Simulation summary

crystal  space group  system  theory  remark  result  experiment
calcite-type FeBO3  R-3c  -  BLYP  not the ground state  net spin moment 1.0 μB/atom  -
Mg2SnSiO6  R3, no. 146  -  MACE-MPA-0 (machine-learned potential)  -  C44 65.49 GPa; Poisson's ratio (Voigt–Reuss–Hill average) 0.269; longitudinal acoustic velocity (polycrystalline average) 7.567 km/s; S-wave velocity of the polycrystalline material 4.257 km/s; Debye temperature from elastic constants 647.1 K  -
Ge3Si3N8  P-6, no. 174  +1% [0001] uniaxial strain  GGA-PBEsol  -  CBM effective mass 0.36 m₀  -
Mg8Ni3In  P-3c1, no. 165  -  GGA-PBE  -  net spin moment 0.0 μB/atom  -
Ag2CuIn3Sn2  Pm  -  GGA-PBE  -  unit-cell parameter a 5.677 angstrom; cell length b 4.461 angstrom; cell parameter along the c axis 7.410 angstrom; density 7.622 g cm⁻³; nearest-neighbor distance averaged over all atoms 2.761 angstrom; interaxial angle β in the conventional cell 91.40 °  -
NbVO5  Cm, no. 8  -1.5% (001) biaxial strain  rev-vdW-DF2  doubtful  direction-averaged hole mass mh (harmonic mean) 2.222 m₀  -
3R-WS2  R3m, no. 160  ε_biax = -2.25% in the (0001) plane, all other strains zero  PBE+D3(BJ)  -  lowest zone-centre optic mode frequency (negative when imaginary) 301.4 1/cm; average electronic part of the relative permittivity 11.83; static refractive index n(0) averaged over directions 3.439; signed birefringence (nε − nω) -1.030  WS2 (P63/mmc): size of the birefringence 1.31 (roughly, optically negative, for light of 1,550 nm, by spectroscopic ellipsometry, on exfoliated multilayer flakes); unstrained WS2 (3R, R3m): electronic permittivity 19 (in the basal plane, 298 K, derived from reflectance at 0.83 um); unstrained WS2 (P63/mmc): refractive index 3.75 (at 1550 nm, in the basal plane, spectroscopic ellipsometry)
MnPtNi6  P4/mmm, no. 123  -  GGA-PBEsol  -  ΔEf 0.0 eV atom⁻¹  -
orthorhombic RuB2  -  -  r²SCAN  without LO-TO splitting  top zone-centre optical mode 828 1/cm  -
HfZrSe4  I-4m2, no. 119  pressure: 3 GPa  HSE  -  calculated smallest direct gap 0.196 eV  -
CdPSe3  -  two-dimensional structure, biaxial in-plane strain ε = +1%  GGA-PBEsol  -  elastic strain energy 1.343 meV per atom; average in-plane stress σ2D (+ tensile, − compressive) 0.661 N/m  -
ZrWSi2  Pmmm, no. 47  -  GGA-PBEsol  -  ΔEf -0.2 eV atom⁻¹  -